DFT results

## C54 niobium disilicide
MACE-MPA-0 (machine-learned potential) results
volume: 14.8 A^3/atom
measured: NbSi2 (P6222): volume 14.60 Å³/atom (diffraction)

## InGaSeTe [P-3m1], (0001) in-plane biaxial strain of -1%
MACE-MPA-0+D3(BJ) (machine-learned potential) results
volume: 29.2 A^3/atom

## tin silicide Sn5Si3 [P3m1], (0001) in-plane biaxial strain of +0.75%
DFT-PBEsol results
volume: 28.8 A^3/atom

## Ag5InBiO6 [P312]
MACE-MPA-0 (machine-learned potential) results
volume: 15.4 A^3/atom